First-principles data

hcp Al in P63/mmc, under biaxial strain of +1% in the (0001) plane / EAM (force field) / cell volume per atom: 17.3 Å³/atom; vs experiment: unstrained Al (Fm-3m): volume = 16.41 Å³/atom (diffraction)
sigma-phase Ta2Al, +0.5% strain applied along the [110] axis / PBEsol / cell parameter a: 9.869 angstrom / c lattice constant: 5.161 angstrom / volumetric mass density: 12.85 g/cc / mean nearest-neighbor separation: 2.643 angstrom / min. Ta–1NN distance: 2.561 angstrom / largest Ta–ligand distance in the first coordination shell: 3.294 angstrom; vs experiment: unstrained Ta2Al (Nb2Al type, P42/mnm): a = 9.828, c = 5.232 Å; unstrained Ta2Al (P42/mnm): density = 12.774 g/cm³ (X-ray)
rhombohedral MgSiN2 in R-3m / SevenNet-0 (machine-learned potential) / total-energy difference E − E_Pna21: 277.3 meV/atom
rhombohedral ordered Sc0.4Ga0.4Al0.2N in R3m / MACE-MPA-0 (machine-learned potential) / bulk elastic modulus: 213 GPa